First-principles data

Compound & Space group & Case & Method & Remark & Result & observed \\
\hline
rhombohedral LaPdGaSi & R3m & - & PBEsol & - & lowest zone-center optical phonon frequency (negative if imaginary) 113.9 1/cm; phonon-limited in-plane resistivity ρ$_{ab}$ at 300 K 25.09 μΩ·cm; phonon-limited electrical resistivity ρ$_c$ at 300 K 47.73 μΩ·cm; electron-phonon coupling parameter 0.446; mean free path l$_e$ of conduction electrons at 300 K 5.879 nm & - \\
Cd6S3Se2Te & R3m & - & Stillinger-Weber (force field) & - & lowest zone-center optical phonon frequency (negative if imaginary) 34.80 1/cm & - \\
hexagonal CaPt$_3$Cu$_2$ & P6/mmm & - & HSE06 & - & theoretical energy gap 0.00 eV & - \\
tetragonal ZrVAg & P4/nmm & at 5 gigapascals & HSE06 & - & density of states within about 0.2 eV of the Fermi energy 0.597 states/eV per atom & - \\
tetragonal BaVNiP$_2$ & I$\bar{4}$m2 & +1.6% (110) biaxial strain, out-of-plane dimension fixed & optB88-vdW & - & density of states within about 0.2 eV of the Fermi energy 0.421 states/eV per atom; DOS spin polarization near E$_F$ 54.61 %; maximum site-projected spin moment 0.984 Bohr magnetons & - \\
zinc-blende SiGe & F-43m & - & WC & - & theoretical minimum direct band gap 1.546 eV & - \\
NaSrZnBi & F-43m & - & vdW-DF2 & - & m$_e$* 0.19 m0 & - \\
trigonal RbAg$_3$TeSe & P3m1 & - & PBEsol & - & ε(0) 8.1 & - \\
orthorhombic SiC & Imm2 & +0.8% equibiaxial strain in (100) & HSE06 & - & theoretical minimum direct band gap 2.659 eV & unstrained SiC (cubic, F-43m): smallest direct gap = 6.0 eV (300 K) \\
hexagonal Rh$_3$Al$_5$ & P$\bar{6}$m2 & - & LDA & doubtful & density of states within about 0.2 eV of the Fermi energy 0.528 states/eV per atom & - \\
monoclinic KNa$_2$TlBrCl$_3$ & Pm & - & PBEsol+D3(BJ) & doubtful: it includes the strain energy of another functional's geometry & ΔH$_f$ -1.69 eV/atom & - \\
wurtzite AlN & - & -2.25% (11$\bar{2}$0) biaxial strain, out-of-plane dimension fixed & HSE06+BSE & - & refractive index at 589 nm including excitonic effects 2.186 & unstrained AlN (wurtzite, P63mc): refractive index = 2.2 (300 K) \\
tetragonal Ti$_2$FeIr$_2$PdAl$_2$ & P$\bar{4}$m2 & +2% (001) biaxial strain, out-of-plane dimension fixed & HSE12s & doubtful & total energy per atom referenced to zero strain 14.58 meV atom⁻¹; average in-plane stress (tensile positive) 7.576 GPa & - \\
HfTi3Zr4N2 & Fmmm & - & MACE-MPA-0 (machine-learned potential) & - & lowest zone-center optical phonon frequency (negative if imaginary) -38.09 1/cm & - \\
orthorhombic HfTi$_2$GeO$_8$ & Immm & - & LDA & doubtful: it includes the strain energy of another functional's geometry & ΔH$_f$ -3.11 eV/atom & - \\
rhombohedral CsTlBr$_2$ & R$\bar{3}$m & - & r2SCAN & - & ΔH$_f$ -1.58 eV/atom & - \\
tetragonal Ag$_4$Si & I$\bar{4}$2m & - & PBEsol & - & in-plane ρλ product 40.09 10⁻¹⁶ Ω m²; ρλ product along [001] 33.70 10⁻¹⁶ Ω m²; Poisson's ratio from the Hill-averaged bulk and shear moduli 0.373 & - \\
orthorhombic TaRuIrCo & Pmmm & - & WC & - & density of states within about 0.2 eV of the Fermi energy 0.879 states/eV per atom; average Fermi velocity 3.873 10⁵ m/s & - \\
trigonal Al$_6$PAs$_3$Sb$_2$ & P3m1 & - & r2SCAN & - & lowest zone-center optical phonon frequency (negative if imaginary) 39.63 1/cm; isotropic average of the lattice thermal conductivity tensor at 300 K 35.07 W m-1 K-1; κ$_{ph}$(300 K) perpendicular to the c axis 42.84 W m-1 K-1; Tr(κ$_L$)/3 at 300 K with zero isotopic mass variance 35.60 W m-1 K-1 & - \\
orthorhombic W$_2$Mo & Cmcm & - & optB88-vdW & - & density of states within about 0.2 eV of the Fermi energy 0.522 states/eV per atom & - \\
triclinic ordered MgSn$_{0.75}$Ge$_{0.25}$Sb$_2$ & P1 & - & HSE06 & - & theoretical minimum direct band gap 0.975 eV & - \\
MgPt5P & P4/mmm & - & HSE06 & - & average volume per atom 15.1 A^3/atom & - \\
rhombohedral Ge$_2$Si$_2$C & R3m & +2.4% equibiaxial strain in (0001) & LDA & - & density of states within about 0.2 eV of the Fermi energy 0.098 states/eV per atom; total energy per atom referenced to zero strain 11.39 meV atom⁻¹; average in-plane stress (tensile positive) 4.762 GPa & - \\
monoclinic BaPb$_2$V$_6$O$_{18}$ & C2 & strained +3% in shear between [001] and [010] & HSE06 & - & theoretical energy gap 4.07 eV & - \\
tetragonal IrAgCu$_2$ & P4/mmm & - & PET-OMat-S (machine-learned potential) & without LO-TO splitting & ω$_{max}$(Γ) 218 1/cm & - \\
monoclinic BaCu$_2$Al & C2/m & - & HISS+SOC & - & theoretical energy gap 0.00 eV & - \\
Cu5ZnAl2 & Cmmm & - & rSCAN & - & density of states within about 0.2 eV of the Fermi energy 0.199 states/eV per atom & - \\
BaLaNi2P2 & P-3m1 & - & PBEsol & - & lowest zone-center optical phonon frequency (negative if imaginary) 75.25 1/cm & - \\
Al5P4As & I-4m2 & - & PBEsol & - & reciprocal of the direction-averaged inverse hole effective mass 0.343 m0; shear modulus (VRH average) 44.44 GPa; VRH Young's modulus 113.3 GPa; elastic stiffness constant C$_{11}$ 152.3 GPa; elastic stiffness constant C$_{12}$ 35.82 GPa & - \\
In2SSe2 & Cm & - & PET-OMAD-S (machine-learned potential) & - & B$_0$ 23 GPa & - \\
tetragonal PbGeO$_4$ & P$\bar{4}$2$_1$m & - & BLYP & - & average volume per atom 12.6 A^3/atom & - \\
B2 MnPd & - & -1.2% equibiaxial strain in (001) & HSE06 & not the ground state & average volume per atom 15.7 A^3/atom & unstrained MnPd (Pm-3m): volume = 15.63 Å³/atom (diffraction) \\